First-principles data

At the r2SCAN level, rhombohedral BaO₃Ti (under 10 GPa pressure) shows a lattice parameter a of 5.561 Å, a lattice constant c of 6.811 Å, a ρ_calc of 6.369 g/cm³, an average distance from each atom to its closest neighbor of 2.129 Å, a distance from titanium to the furthest atom in its first coordination sphere of 1.966 Å and a volume strain ε_V of -6.424 %. Experimentally, BaO3Ti (R3m) at ambient pressure has a = 5.656, c = 6.953 Å (diffraction). Experimentally, BaO3Ti (tetragonal, P4mm) at ambient pressure has a density of 6.02 g/cm³ (calculated from crystal structure). At the r2SCAN level, GeSiTa₂Zr₂ (P4mm, #99) shows a lattice parameter a of 3.787 Å, a lattice constant c of 7.484 Å, a ρ_calc of 9.982 g/cm³ and an average distance from each atom to its closest neighbor of 2.631 Å. At the r2SCAN level, CaSnF6 (P312) (at 4 GPa) shows a lattice parameter a of 4.983 Å, a lattice constant c of 5.118 Å, a ρ_calc of 4.115 g/cm³, an average distance from each atom to its closest neighbor of 1.995 Å, a d_min(F–first shell) of 1.963 Å and a distance from fluorine to the furthest atom in its first coordination sphere of 1.963 Å. At the r2SCAN level, TaOsRh2 (C2/m) shows a lattice parameter a of 5.458 Å, a b of 5.457 Å, a lattice constant c of 3.914 Å, a ρ_calc of 16.44 g/cm³, an average distance from each atom to its closest neighbor of 2.729 Å and a Ta–neighbour distance averaged over the 12 closest atoms of 2.742 Å.